Computed values

| Compound | Space group | Case | expt. | Functional | Remark | Result |
|---|---|---|---|---|---|---|
| A15-type V3Ge | - | - | C11 291.4 GPa (A15, single crystal, 298 K), C12 108.2 GPa (A15, single crystal, 298 K) | BEEF-vdW | - | isotropic shear modulus 50.3 GPa; isotropic Young's modulus 138 GPa; isotropic Poisson's ratio 0.375; elastic constant C11 254 GPa; elastic constant C12 150 GPa; elastic constant C13 150 GPa |
| As1 Cs3 | P6_3cm | - | - | HSE06 hybrid DFT | - | calculated band gap 0.44 eV |
| half-Heusler LiCdP | F-43m | - | a = 6.087 Å (MgAgAs type) | r2SCAN meta-GGA | - | lattice constant a 6.089 Å |
| Cs2 In2 O16 Te6 | P-1 | on the r2SCAN structure | - | G₀W₀@r2SCAN, plus r2SCAN's shift by spin-orbit coupling | - | calculated least direct gap 5.24 eV |
| zabuyelite (Li2CO3) | - | - | formation enthalpy -1215.9 kJ/mol (298 K) | optB86b-vdW | - | energy of formation -2.01 eV/atom |
| hexagonal close-packed Tc | - | - | - | vdW-DF2 | - | elastic constant C33 456 GPa; elastic constant C44 102 GPa; elastic constant C66 114 GPa |
| tiemannite (HgSe) | - | - | bulk modulus 50 GPa (zincblende) | AM05 | - | bulk modulus 48 GPa |
| Bi12 O20 Ti1 | I23 | - | a = 10.15 Å (sillenite, single crystal) | PBE+D3 | - | lattice constant a 10.196 Å |
| Cd1 Cs1 Se3 Sm1 | Cmcm | - | volume 31.66 Å³/atom (153 K, diffraction) | revPBE | - | volume 35.6 Å³/atom |
| wurtzite-derived Zn2PN3 | - | - | - | r2SCAN meta-GGA | - | calculated least direct gap 3.85 eV |
| β-AgI | P6_3mc | - | AgI (phase not stated): cohesive energy 108 kcal/mol, or 2.34 eV per atom | r2SCAN+rVV10 | - | cohesive energy 2.56 eV per atom |
| chalcopyrite AgAlS2 | I-42d | - | - | rVV10 | - | energy of formation -0.82 eV/atom |
| Ba1 Cu1 F1 Te1 | P4/nmm | - | - | RPBE | - | volume 24.6 Å³/atom |
| rhombohedral Bi2Te3 | R-3m | - | bulk modulus 37.4 GPa (at room temperature) | PBE, Reuss's bound, as under hydrostatic pressure | - | bulk modulus 9 GPa |
| AlO(OH) | Pmn21 | - | - | optB86b-vdW | - | calculated least direct gap 5.95 eV |
| Ca1 N1 O2 Ta1 | Pmc2_1 | on the r2SCAN structure | Ca1 N1 O2 Ta1 (perovskite, Pnma): optical gap 2.4 eV (powder, 298 K, diffuse reflectance onset) | HISS | - | calculated least direct gap 3.25 eV |
| O'3-NaNiO2 | C2/m | - | volume 9.98 Å³/atom (diffraction) | PBE+D3 | - | volume 9.9 Å³/atom |
| Cd1 Eu1 Ge1 S4 | Ama2 | - | - | DFT-LDA | - | energy of formation -1.01 eV/atom |
| wolframite InTaO4 | P2/c | - | - | HSEsol | - | isotropic shear modulus 80.1 GPa; isotropic Young's modulus 212 GPa; isotropic Poisson's ratio 0.325; elastic constant C11 289 GPa; elastic constant C12 169 GPa; elastic constant C13 168 GPa |
| Mn3 Si1 | Fm-3m | - | volume 11.67 Å³/atom (diffraction) | optB88-vdW | - | volume 11.1 Å³/atom |
| diopside (CaMgSi2O6) | - | - | shear modulus 67 GPa (pyroxene, 300 K), Young's modulus 165 GPa (diopside, polycrystal, quasi-isotropic average), Poisson's ratio 0.26 (diopside, isotropic mean value for mineral) | revTPSS | - | isotropic shear modulus 68.9 GPa; isotropic Young's modulus 171 GPa; isotropic Poisson's ratio 0.238; elastic constant C11 203 GPa; elastic constant C12 71.4 GPa; elastic constant C13 56.9 GPa |
| orthorhombic CaSiN2 | - | - | volume 12.11 Å³/atom (150 K, diffraction) | BLYP | - | volume 12.7 Å³/atom |
| Cr1 Cu1 O2 | R-3m | - | a = 2.973, c = 17.086 Å (delafossite 3R, ceramic, 300 K, hexagonal setting, powder XRD) | r2SCAN meta-GGA | - | lattice constant c 17.136 Å |
| Co1 Sb3 | Im-3 | - | band gap 0.23 eV (skutterudite) | DFT (PBE) | - | calculated least direct gap 0.15 eV |
| B2 ScAl | Pm-3m | - | - | DFT (PBEsol) | - | energy of formation -0.47 eV/atom |
| spinel HgCr2S4 | - | - | - | r2SCAN+D3 | D3 may have made this false; the highest of several; with HSE06's ε∞ | LO phonon at Γ 384 cm⁻¹ |
| Cd2SiO4 | Fddd | - | a = 6.011 Å (single crystal, single-crystal X-ray diffraction, on the paper's own axes) | rVV10 | - | lattice constant a 6.088 Å; lattice constant b 9.950 Å; lattice constant c 12.019 Å |
| YbCl2 | Pbca | - | formation enthalpy -184.5 kcal/mol, or -2.667 eV/atom (298 K, solution calorimetry) | revTPSS | - | energy of formation -2.27 eV/atom |
| B1 BaS | - | - | - | PBE0 | - | isotropic shear modulus 26.0 GPa; isotropic Young's modulus 65.3 GPa; isotropic Poisson's ratio 0.255; elastic constant C11 96.4 GPa; elastic constant C12 18.4 GPa; elastic constant C13 18.4 GPa |
| L12 HfRh3 | - | - | - | DFT-LDA | - | net moment 0.00 μB/atom |
| RbBa2P5O15 | Pc | - | - | HSE06+D3 | - | lattice constant a 8.629 Å; lattice constant b 7.261 Å; lattice constant c 13.796 Å; cell angle β 128.36 degrees |
| B2 ZrCo | Pm-3m | - | - | MS2 | - | spin moment of Zr 0.15 μB; spin moment of Co 1.38 μB |